formula & symmetry & case & theory & remark & result & expt. \\
\hline
CoIr5Si3 & I-4m2 & - & HSE12s & doubtful & volume 14.4 Å³ per atom & - \\
orthorhombic Ag$_{3}$Cu$_{3}$Ti$_{2}$ & Pmm2, No. 25 & +2.4% biaxial strain in the (001) plane & MACE-MPA-0 (machine-learned potential) & - & volume 15.8 Å³ per atom & - \\
cinnabar HgTe & - & -3.6% uniaxial strain along [0001] & DFT-HSE06 & - & calculated smallest direct gap 1.300 eV; median energy of the optical transitions 3.645 eV; energy relative to the unstrained cell 3.737 meV/atom; uniaxial stress, positive in tension -0.975 GPa & unstrained HgTe (F-43m): band gap 0 eV (a semimetal, at an unstated temperature) \\
rhombohedral Ag$_{2}$CaLi$_{2}$P$_{2}$ & R$\bar{3}$m, No. 166 & - & PET-OMAD-S (machine-learned potential) & - & lowest optical phonon at the zone centre (negative if imaginary) 64.72 cm⁻¹ & - \\